Simulation summary

At the DFT (r2SCAN) level, Ga2AlB2P5 [R3m, rhombohedral] shows a calculated direct band gap of 1.066 eV. According to hybrid DFT (HSE06), Rb2KTlBr4 [P2/m, monoclinic] (on the lattice of Rb2KTlI4) has a calculated direct band gap of 4.686 eV. At the WC level, Zn2TiGeO6 [R3] shows a calculated direct band gap of 2.976 eV. At the TPSS level, NaRhO2 [Fd-3m, cubic] shows a calculated direct band gap of 1.579 eV. Experiment gives NaRhO2 (R-3m) a band gap of 1.8 eV (298 K, UV-vis diffuse reflectance). At the hybrid DFT (HSE06) level, In3AlP3Sb [Cm] shows a calculated direct band gap of 0.744 eV. According to DFT (LDA), YSc3In2N6 [P3m1] has a calculated direct band gap of 0.856 eV. At the hybrid DFT (HSE06) level, ZnHfN2 [P3m1, trigonal] (+3% uniaxial strain along [0001]) shows a calculated direct band gap of 3.318 eV. According to DFT-PBEsol, AgHg2GaS4 [I-42m, tetragonal] (+2% biaxial strain in the (001) plane) (remark: doubtful: the gap is so narrow that the bands may be crossed or inverted) has a calculated direct band gap of 0.098 eV.